Zn2AsI (space group R3m) was studied in PET-OMat-S (machine-learned potential) (remark: doubtful: it relaxed to a cell whose proportions differ from the given one's by over 8%; without LO-TO splitting), where its ω$_{max}$(Γ) equals 253 1/cm. Within PBEsol, Fe$_{3}$C$_{2}$Ge (space group P6$_{3}$/mmc) (lattice fixed to that of Ti$_{3}$C$_{2}$Ge) is found to have a net spin moment of 0.47 μB per atom. A free-standing 2D crystal of ordered Sn$_{0.5}$Ge$_{0.5}$S$_{2}$ (-2% in-plane uniaxial strain perpendicular to the shortest lattice vector) was studied in PBE, where its calculated electronic band gap equals 0.91 eV. V$_{2}$Zr (space group Fd$\bar{3}$m) (lattice fixed to that of ZrFe$_{2}$) was studied in SevenNet-0 (machine-learned potential), where its polycrystalline shear modulus in the Voigt-Reuss-Hill approximation equals 18.26 GPa, its Hill-averaged Young's modulus equals 53.31 GPa, its C11 equals 247.4 GPa, its C12 equals 210.8 GPa, its C44 equals 18.23 GPa and its ν (Hill average) equals 0.460. Within r²SCAN, ordered Ta$_{0.5}$Nb$_{0.5}$TiSi$_{2}$ (space group Pmmm) (pressurized to 2.5 GPa) is found to have a V/N of 14.9 Å³/atom. Within PBEsol, Pb3Hf2SnO9 (space group P4mm) (remark: doubtful) is found to have a calculated direct gap E$_{g}$,dir of 2.596 eV. Within SevenNet-l3i5 (machine-learned potential), Ni$_{5}$PtFe$_{2}$ (space group P4/mmm) is found to have a bulk elastic modulus of 180 GPa. Within HSE06, Al6P2As3Sb (space group Cm) (on the lattice of Ga6P2As3Sb) is found to have a calculated direct gap E$_{g}$,dir of 1.785 eV. Within PBE, Mn$_{2}$OSe (space group R$\bar{3}$m) is found to have an electronic DOS in a window of about ±0.2 eV centered on the Fermi energy of 0.448 states/eV per atom, an average Fermi velocity of 3.692 10⁵ m/s, a near-E$_{F}$ spin polarization of 6.51 % and a maximum local spin moment of 3.763 μ_B. Pt$_{2}$Pd$_{4}$Si$_{3}$ (space group Amm2) was studied in r2SCAN+rVV10 (remark: doubtful: it includes the strain energy of another functional's geometry), where its E$_{f}$ equals -0.73 eV per atom. Within rev-vdW-DF2, Pb$_{4}$BeSSe$_{4}$ (space group I4mm) (pressurized to 3 GPa) is found to have a ΔV/V of -6.316 %. A free-standing 2D crystal of WS$_{2}$ (-0.75% in-plane uniaxial strain perpendicular to the shortest lattice vector) was studied in GFN1-xTB (tight binding), where its calculated electronic band gap equals 0.00 eV. ordered Sn$_{0.5}$Ge$_{0.5}$O$_{2}$ (space group P2/c) ((001) plane strained biaxially by -1%) was studied in SCAN, where its calculated electronic band gap equals 1.81 eV. Within HSE06@PBE, rhombohedral RbLaS2 (space group R-3m, #166) (+1.2% biaxial strain parallel to (10-10)) is found to have a calculated electronic band gap of 3.51 eV. Experimentally, RbLaS2 (R-3m) has a band gap of 3.84 eV (doped, band edge in photoluminescence excitation). Within PBE, NbWCN (space group Pmm2) (+6.75% shear strain between [010] and [001]) is found to have an electronic DOS in a window of about ±0.2 eV centered on the Fermi energy of 0.109 states/eV per atom, an energy relative to the unstrained structure of 31.87 meV/atom and a stress in shear of 13.94 GPa. Within PBE, ordered SrHf$_{0.5}$Ti$_{0.5}$O$_{3}$ (space group Fm$\bar{3}$m) (under uniaxial strain of -3.6% in the [001] direction) is found to have a V/N of 13.0 Å³/atom.